Crystal & Space group & System & Theory & Volume [Å3/atom] & experiment \\
\hline
ScInAl$_{2}$N$_{4}$ & R3m & - & PET-OMat-S (machine-learned potential) & 10.3 & - \\
zincblende aluminum nitride & - & - & TPSS & 10.6 & AlN (P63mc): volume 10.43 Å³/atom (diffraction) \\
α-tantalum hemicarbide & - & - & DFT (LDA) & 13.3 & volume 13.77 Å³/atom (293 K, diffraction) \\
B1 yttrium monosulfide & - & under 1.5 GPa pressure & DFT-PBEsol & 20.0 & YS (Fm-3m) at ambient pressure: volume 20.65 Å³/atom (diffraction) \\
tetragonal calcium carbide & - & under 20 GPa pressure & DFT-PBEsol & 12.4 & CaC2 (P-1) at ambient pressure: volume 16.32 Å³/atom (diffraction) \\
ordered Mg$_{0.5}$Zn$_{0.5}$O & P3m1 & - & DFT-r2SCAN & 11.8 & - \\
zincblende mercury selenide & F$\bar{4}$3m & under 6 GPa pressure & PBE+D4 & 27.1 & HgSe (F-43m) at ambient pressure: volume 27.98 Å³/atom (diffraction) \\
antifluorite lithium selenide & - & - & DFT-PBEsol & 17.5 & volume 18.05 Å³/atom (diffraction) \\